crystal & space group & theory & result & lab value \\
\hline
In2CrTiF8 & P-1 & r2SCAN+U+rVV10 & electron effective mass along [101] 1.7 mₑ; electron effective mass along an axis tilted 7 degrees from [10$\bar{1}$] 7.2 mₑ; m$_{e}$* at 5° from the (010) plane normal 30 mₑ & - \\
hexagonal CaCuSb & No. 187 & DFT (r2SCAN) & mean atomic volume 23.5 Å³/atom & CaCuSb (P63/mmc): volume = 23.29 Å³/atom (diffraction) \\